| Compound | Space group | System | Method | Atomic volume [Å³ per atom] | observed |
|---|---|---|---|---|---|
| chalcopyrite silver gallium ditelluride | - | - | r2SCAN0 | 30.4 | volume 29.51 Å³/atom (diffraction) |
| double perovskite GeLa<sub>2</sub>MgO<sub>6</sub> | - | - | HSE06 | 11.7 | - |
| corderoite (Cl<sub>2</sub>Hg<sub>3</sub>S<sub>2</sub>) | - | - | r2SCAN+rVV10 | 25.5 | volume 25.60 Å³/atom (diffraction) |
| ordered PbTe<sub>0.5</sub>Se<sub>0.5</sub> | R-3m, rhombohedral | - | r2SCAN | 32.1 | - |
| RbSc<sub>5</sub>Te<sub>8</sub> | C2/m, monoclinic | - | r2SCAN+rVV10 | 31.4 | - |
| LiRbTe | P4/nmm, tetragonal | - | r2SCAN+rVV10 | 31.8 | - |
| T2-B<sub>2</sub>SiV<sub>5</sub> | - | - | r2SCAN | 11.1 | volume 11.38 Å³/atom (diffraction) |
| hafnium mononitride (HfN) | P6<sub>3</sub>/mmc, hexagonal | - | r2SCAN | 11.6 | HfN (Fm-3m): volume 11.53 Å³/atom (diffraction) |
| Li4Ni3Ti3Nb2O16 | Cm | - | r2SCAN+U | 10.4 | - |
| Ba<sub>2</sub>MnS<sub>3</sub> | Pnma, orthorhombic | - | r2SCAN | 27.3 | volume 27.66 Å³/atom (293 K, diffraction) |
| rhombohedral BFO | - | - | HSE06 | 12.6 | volume 12.36 Å³/atom (296 K, diffraction) |
| Co<sub>2</sub>GeMn | Pmn2<sub>1</sub>, orthorhombic | - | r2SCAN | 12.3 | - |
| anti-rutile dititanium nitride | - | - | r2SCAN | 12.3 | volume 12.37 Å³/atom (diffraction) |
| Fe<sub>3</sub>O<sub>8</sub> | R-3m, rhombohedral | - | HSE06 | 10.8 | - |
| magnesium orthotellurate (Mg<sub>3</sub>TeO<sub>6</sub>) | R-3, rhombohedral | - | r2SCAN | 11.0 | - |
| CoPb<sub>2</sub> | I4/mcm, tetragonal | ISPIN = 1 | r2SCAN | 20.6 | - |